compound, space group, case, expt., functional, remark, result
KNbSe2, P63/mmc, -, volume 22.34 Å³/atom (diffraction), HSE, -, volume 22.6 Å³ per atom
orthorhombic CaCdPd, No. 62, -, -, r²SCAN, -, "spin polarisation of the current, negative for the minority spin 0.0 %; ratio of the highest to the lowest plasma frequency 1.08"
hexagonal DyN2Ta, No. 194, -, -, r²SCAN, -, density 12.81 g/cm³; energy above competing phases 14 meV/atom; states at Fermi level 0.02 per eV per atom
trigonal F6Li2Zr, -, -, -, HSE, -, computed band gap 9.15 eV
tetragonal Ag2P2Si, No. 122, -, -, r²SCAN, -, electronic permittivity by r2SCAN 12.54
rhombohedral BaBrNSr, No. 166, -, -, r2SCAN+rVV10, -, "lowest optical vibration at Γ 38 cm⁻¹; highest vibration at Γ, with the longitudinal shift 431 cm⁻¹; mean frequency of the polar vibrations 113 cm⁻¹"
Sc2Mg3Ru, P4/mmm, -, -, linear response in PBEsol, -, electron-phonon coupling λ 0.22
trigonal AgSe2Sm, No. 156, "temperature: 300, carriers: holes, doping: 19", -, strained cells' stresses (PBEsol), -, "longitudinal modulus, as AMSET was given it 82 GPa"
AlWO4, C2/m, -, -, DD-r2SCANH with spin-orbit coupling, -, computed band gap 2.82 eV
orthorhombic BiCs2H2Tl, No. 44, "gap: own, wavelength: 589, thickness: 500", -, "r2SCAN with independent particles and r2SCAN's gap, where absorption reaches 1 per μm", "by direct transitions alone, 0.13 eV above the indirect gap", photon energy at which absorption reaches 1 per μm 0.91 eV
orthorhombic CaNb2O4, No. 57, temperature: 300, -, Boltzmann equation in r2SCAN, -, "mean lattice thermal conductivity at 300 K by the Boltzmann equation in r2SCAN 25.09 W/(m K); lattice thermal conductivity in r2SCAN at 300 K in the worst direction 10.65 W/(m K); ratio of the lattice thermal conductivity in r2SCAN at 300 K in the best direction to that in the worst 3.1; mean width of the phonons, as a share of their frequency, in r2SCAN at 300 K 0.5 %; share of the lattice thermal conductivity that is tunnelling between modes at 300 K by the Boltzmann equation in r2SCAN 1 %"
LiAlS2, Pna21, window: 50 150, -, r²SCAN, -, "strongest infrared line between 50 and 150 cm⁻¹ 103 cm⁻¹; strength of the strongest infrared line between 50 and 150 cm⁻¹ 0 km/mol per formula unit; strength per volume of all the infrared lines between 50 and 150 cm⁻¹ 0.01 km/mol per Å³; share of the strongest infrared line between 50 and 150 cm⁻¹ in the strength of all 0.0 %; highest vibration at Γ, without the longitudinal shift 474 cm⁻¹"
hexagonal H2Li3, No. 194, -, -, r²SCAN, -, width of the clear window above the lowest plasmon 0.17 eV; width of the hyperbolic range of photon energy 0.84 eV; chroma C* 11; lightness L* 46; redness a* 11; yellowness b* -1
Li6BeO4, P63mc, "temperature: 300, bands: hse06, carriers: holes, doping: 19", -, derived from HSE06 and from r2SCAN's bands fitted to HSE06's (with spin-orbit coupling), -, computed band gap with spin-orbit coupling 6.79 eV
KGa3, I-4m2, -, -, r²SCAN, -, electronic permittivity by r2SCAN 26.33
rhombohedral Au3P2Rb3, No. 166, -, -, r2SCAN+rVV10, -, density 6.68 g/cm³; energy above competing phases -51 meV/atom; cohesive energy 3.18 eV/atom
Li9B3Sb2, C2/m, -, -, "a learned potential, harmonic, on a structure that the potential relaxed and DFT didn't", -, "lowest optical phonon at Γ (negative if imaginary) by a learned potential 31 cm⁻¹; highest phonon at Γ without the LO shift by a learned potential 1416 cm⁻¹; lowest phonon among the waves that double the cell (negative if imaginary) by a learned potential -55 cm⁻¹; most imaginary phonon (negative, or 0 if there is none) by a learned potential -66 cm⁻¹; top of the phonon spectrum by a learned potential 1507 cm⁻¹"
tetragonal AuTl2, No. 140, -, -, r²SCAN, -, density 13.10 g/cm³; energy above competing phases 23 meV/atom; cohesive energy 2.55 eV/atom; states at Fermi level 0.34 per eV per atom
cubic Ru2TeZn, No. 225, -, -, r²SCAN, -, density 10.92 g/cm³; energy above competing phases 358 meV/atom; cohesive energy 4.01 eV/atom; states at Fermi level 0.18 per eV per atom
monoclinic NdO4Ta, No. 4, -, -, r²SCAN, without LO-TO splitting, highest zone-center phonon frequency 885 cm⁻¹
CaCuPb3, Pm-3m, -, -, r²SCAN, -, net magnetic moment 0.00 μB per atom
tetragonal Cu2Sb2Sr, No. 129, -, -, r²SCAN, -, volume 22.4 Å³ per atom
orthorhombic BrSY, No. 59, -, -, r2SCAN+rVV10, -, volume 29.1 Å³ per atom
tetragonal Al2ThZn2, No. 139, -, -, r²SCAN, -, net magnetic moment 0.00 μB per atom